Simulation summary

According to DFT-PBE, face-centered cubic rhodium metal has an average volume per atom of 14 Å^3/atom. In the lab, Rh (Fm-3m) shows a volume of 13.75 Å³/atom (diffraction). According to rSCAN, cubic barium selenide (space group Fm-3m) (with the lattice vectors of BaS) has a calculated bandgap of 2.2 eV. In experiments on unstrained BaSe (Fm-3m), the band gap is 3.58 eV.